| crystal | symmetry | experiment | functional | lattice parameter along the a axis [Å] | lattice parameter b [Å] | c lattice constant [Å] | beta [deg] |
|---|---|---|---|---|---|---|---|
| Ba₃Ta₂Se₉ | No. 14 | a = 7.358, b = 12.374, c = 17.593 Å (monoclinic Ba3TM2Se9 type, 273 K, single-crystal XRD, on the paper's own axes) | revTPSS | 7.336 | 12.463 | 17.591 | 97.10 |